Computed values

baddeleyite-type NbNO (P21/c), +1% biaxial strain in the (010) plane by DSH → calculated band gap 3.0 eV; vs lab value: NbNO (P21/c): band gap = 2.1 eV (film)